Simulation summary

Calculations on Eu2KCsI6 in #38 with DFT-HSE06 yield a theoretical band gap of 3.31 eV. With DFT-HSE06, we obtain for C8H9N3O2S2 in #2 a theoretical band gap of 3.53 eV. Calculations on VCl2F in #12 with DFT-HSE06 yield a theoretical band gap of 2.71 eV. Calculations on Co6Ba6O16F in #8 with DFT-HSE06 yield a theoretical band gap of 1.93 eV. With DFT-HSE06, we obtain for PtCd2Br8 in #12 a theoretical band gap of 2.39 eV. With DFT-HSE06, we obtain for Bi2PdRb2 in #63 a theoretical band gap of 0.83 eV. With DFT-HSE06, we obtain for Cs3Rb2KI6 in C2/m a theoretical band gap of 4.93 eV. With DFT-HSE06, we obtain for lammerite-beta (Cu3(AsO4)2) in P21/c a theoretical band gap of 3.60 eV. With DFT-HSE06, we obtain for TcTlLiF6 in #163 a theoretical band gap of 4.25 eV. Calculations on BiS in #164 with DFT-HSE06 yield a theoretical band gap of 0.00 eV. Calculations on TlLaSe2 in R-3m with r2SCAN+rVV10 yield a theoretical band gap of 1.85 eV. With DFT-HSE06, we obtain for Ta5EuK2O15 in #55 a theoretical band gap of 2.30 eV. Calculations on AgLaOS in #100 with DFT-r2SCAN yield a theoretical band gap of 2.11 eV. With DFT-r2SCAN, we obtain for Au in #166 a theoretical band gap of 0.00 eV. In the lab, Au (Fm-3m) shows a band gap of 0 eV (a metal, no gap). With r2SCAN+rVV10, we obtain for C17H16N2S in #2 a theoretical band gap of 1.66 eV. With DFT-HSE06, we obtain for WTa3Se8 in #8 a theoretical band gap of 0.00 eV.